DFT results

## InSnSb (#186), under uniaxial strain of +2.4% in the [0001] direction, other dimensions fixed
HSEsol+SOC results
average DOS within approximately ±0.2 eV of the Fermi level: 0.350 states/eV per atom
elastic strain energy: 3.884 meV atom⁻¹
longitudinal stress in uniaxial tension (+) or compression (−): 1.696 GPa

## MgSc₂InN (#123)
MACE-MPA-0 (machine-learned potential) results
elastic constant C44: 78.26 GPa
Hill-averaged Poisson ratio: 0.219
longitudinal wave speed c_L in a polycrystal: 6.084 km/s
isotropic aggregate V_S: 3.648 km/s
θ_D from elastic constants: 463.6 K

## Pd5Zn2Cu (I4/mmm), on the lattice of Pd5Au2Cu
DFT (r2SCAN) results
room-temperature resistivity: 15.5 μΩ cm

## Sn₂Ge₃ (#166)
DFT (r2SCAN) results
lowest zone-center optical phonon frequency (negative if imaginary): 32.04 1/cm
mean κ_lat (T = 300 K): 12.85 W/m-K
phonon thermal conductivity κ_ph in the plane normal to c at room temperature: 15.31 W/m-K
Tr(κ_L)/3 at room temperature with zero isotopic mass variance: 13.77 W/m-K

## InAl₃Sb₂P₂ (#156), [1-100] axis strained uniaxially by +1.5%
DD-RSH-CAM results
computed smallest direct gap: 0.677 eV

## PtPd₃Mn₄ (#139), [100] axis strained uniaxially by -2.4%
PBEsol+DMFT results
max. long-lived d moment (PM state): 3.948 Bohr magnetons
largest instantaneous d-shell magnetic moment: 4.038 Bohr magnetons

## MgGeN₂ (#166), +3% equibiaxial strain in (10-10), other strain components zero
DFT (r2SCAN) results
computed VBM–CBM gap: 2.52 eV
experiment: MgGeN2 (Pna21): band gap 4.28 eV (film, optical transmittance)

## BaRuAs (P4/nmm)
r²SCAN+D3(BJ) results
V/N: 28.4 Å^3/atom